Calculated properties

Compound	Symmetry	Case	Functional	Remark	Result	expt.
L12 Ni3Fe	Pm-3m	-	SevenNet-l3i5 (machine-learned potential)	-	cell volume per atom 11.1 Å3/atom	volume = 11.14 Å³/atom (diffraction)
ScAl5N6	R3	neutral Al vacancy (site 2 of 3), 24-atom cell	r2SCAN meta-GGA	doubtful	maximum spin magnetic moment on a single atom 0.557 μ_B	-
ordered In0.5Ga0.25Al0.25Sb (010)	Cm, #8	4.5 Å thick film	PW91	doubtful: it includes the strain energy of another functional's geometry	surface energy γ 0.37 J/m²	-
PbMg2I6	Cm	-	TPSS	-	calculated band gap 2.56 eV	-
Mo3 S6 Se2 Ti1	Cm, #8	two-dimensional (2D) nanosheet, 1-layer-thick film	PBE+D3(BJ)	doubtful: the gap is so narrow that the bands may be crossed or inverted	calculated band gap 0.02 eV	-
MoNiP	P-62m	As substituting for P (3-fold site), 11.1% As	r2SCAN meta-GGA	-	DOS within ~0.4 eV of E_F 0.628 states/eV per atom	-
In3Ga3S2Se4	Cm	-	PBE+D3	-	hole effective mass (harmonic mean over directions) 0.206 m_0	-
ordered Sn0.2Si0.8C	I-4, #82	boron at the carbon position (B_C) (next to 4 Si), substituted fraction x = 1/20	DFT (PBEsol)	-	calculated maximum bandgap in the neighbourhood of the Fermi energy 1.283 eV; calculated HOMO-LUMO gap 0.000 eV	-
Ba1 Si2 (110)	I41/amd, #141	6.6 Å thick film	r2SCAN+rVV10	doubtful: it includes the strain energy of another functional's geometry	surface energy γ 0.72 J/m²	-
Pt2STe	R3m	sheet, 4 layers	PBE+D3(BJ)	-	cleavage energy 0.99 J/m²	-
Cu1 O1 (101)	P42/mmc, #131	7.7 Å thick film	RPBE	-	DOS within ~0.2 eV of E_F 0.721 states/eV per atom	-
Ag3 In2 Sn1	P4/mmm, #123	lithium at the silver position (Li_Ag) (next to 4 Ag and 8 In), with 8.33% lithium	DFT (PBEsol)	-	DOS within ~0.4 eV of E_F 0.344 states/eV per atom	-
Sr4Hf2ZrTiO12	P4/m	-	PBEsol+U	doubtful: it includes the strain energy of another functional's geometry	excess enthalpy over a mechanical mixture of P4/mbm Sr2HfTiO6 and P4/mbm Sr2HfZrO6 3.664 meV/atom	-
GaAl4As5	Imm2	(100) surface, 6.0 Å film	HSE06@PBE	-	E_vac − E_VBM 5.68 eV	-
β-Si3N4	-	-	DFT (PBE)	-	Hill shear modulus 119.9 GPa; Hill Young's modulus E_H 307.1 GPa; second-order elastic constant C11 401.2 GPa; second-order elastic constant C12 180.9 GPa; second-order elastic constant C13 105.1 GPa; second-order elastic constant C33 520.4 GPa	shear modulus = 123 GPa (β), Young's modulus = 310 GPa (β, ceramic, isotropic polycrystal), C11 = 433 GPa (β, single crystal), C12 = 195 GPa (single crystal, Brillouin scattering), C13 = 127 GPa (single crystal, Brillouin scattering), C33 = 600 GPa (β)
Mo1 O3	-	two-dimensional (2D) nanosheet	DFT-LDA	-	electron affinity 7.31 eV	-
orthorhombic LiMgN	-	-	HSE06@PBE	-	calculated smallest valence-to-conduction band gap at the same k-point 3.516 eV	LiMgN (alloy, Fm-3m): band gap = 3.3 eV
low cristobalite (SiO2)	-	(001)-oriented surface, 5.3 Å thick film	HSE06@PBE	-	electron affinity 3.73 eV	SiO2 (phase not stated): electron affinity = 0.9 eV
Hf2 O8 Ti1 V1	Cm, #8	nitrogen at the oxygen position (N_O) (next to 1 Hf, 1 Ti and 1 V), with 12.5% nitrogen	MS2	-	net μ_spin per cell 0.000 μ_B; maximum spin magnetic moment on a single atom 0.000 μ_B	-
O4 V1 W1 (010)	Cmmm, #65	13.7 Å thick film	DFT (PBE)	-	surface energy γ 0.70 J/m²	-
ordered Ge0.5Si0.5O2 (100)	Pmn21, #31	8.3 Å thick film	DFT (PBEsol)	-	surface energy γ 2.32 J/m²	-
Pb1 S2 Zn1	Cm, #8	-	GLLB-SC	-	calculated band gap 2.10 eV	-
Ni2In-type Zr2Al (11-20)	-	4.9 Å thick film	EAM (force field)	-	surface energy γ 1.12 J/m²	-
sinoite (Si2N2O)	-	(010)-oriented surface, 8.3 Å thick film	DFT (PBEsol)	-	E_vac − E_VBM 6.58 eV	-
Bi1 F6 Na1 (001)	Fm-3m, #225	13.0 Å thick film	r2SCAN meta-GGA	-	E_vac − E_VBM 10.44 eV	-
SnHf2SiO8	P2	-	DFT (PBE)	-	cell volume per atom 11.1 Å3/atom	-
Al2 C3 Zr5	R-3m, #166	nitrogen at the carbon position (N_C) (site 1 of 2), substituted fraction x = 1/9	r2SCAN meta-GGA	-	unit-cell edge length a 3.322 Å; lattice parameter c 51.62 Å; mean distance between the dopant and its 6 nearest neighbours 2.309 Å; change in average atomic volume -0.676 %	-
Al1 Ga1 In1 P3	P3m1, #156	-	DFT (PBEsol)	-	formation energy from the elements -0.37 eV atom⁻¹	-
Fe1 Ni2	I4/mmm, #139	-	MACE-MPA-0 (machine-learned potential)	-	Hill shear modulus 81.56 GPa; Hill Young's modulus E_H 213.6 GPa; second-order elastic constant C11 315.4 GPa; second-order elastic constant C12 82.96 GPa; second-order elastic constant C13 153.1 GPa; second-order elastic constant C33 278.2 GPa	-
ordered Ge0.5Si2.5N4	I-4, #82	bismuth at the silicon position (Bi_Si) (site 2 of 2), substituted fraction x = 1/20	mBJ	-	net μ_spin per cell 1 μ_B; maximum spin magnetic moment on a single atom 0.172 μ_B	-
ordered MgGa0.5Al1.5O4	P1, #1	-	HSE06 hybrid DFT	-	calculated maximum bandgap in the neighbourhood of the Fermi energy 5.260 eV; calculated HOMO-LUMO gap 5.260 eV	-
rock-salt BaSe	Fm-3m	(001) surface, 16.4 Å film	PET-OMat-S (machine-learned potential)	-	surface energy γ 0.29 J/m²	-